compound; space group; theory; remark; top zone-centre optical mode [1/cm]; expt.
cubic In-Sc-Cu compound InScCu4; No. 216; r²SCAN; without LO-TO splitting; 305; -
cubic Mg-Sc-Ir-Rh compound MgScIrRh; No. 216; PET-OMAD-S (machine-learned potential); without LO-TO splitting; 311; -
rhombohedral cupric oxide (CuO); No. 160; PET-OMAD-S (machine-learned potential); without LO-TO splitting; 444; CuO (monoclinic tenorite, C2/c): highest zone-centre phonon 633.5 cm⁻¹ (powder, in situ Raman)
GaAl3P3Sb; Amm2; r²SCAN; without LO-TO splitting; 415; -